Computed values

Sb (Pm-3m); DFT-r2SCAN; average volume per atom 29.6 Å^3/atom [experimental value: volume = 31.55 Å³/atom (diffraction)]
fergusonite lutetium orthotantalate (C2/c), (010) in-plane biaxial strain of -0.5%; CHGNet 0.3.0 (machine-learned potential); average volume per atom 11.9 Å^3/atom [experimental value: unstrained LuTaO4 (P2/c): volume = 11.92 Å³/atom (diffraction)]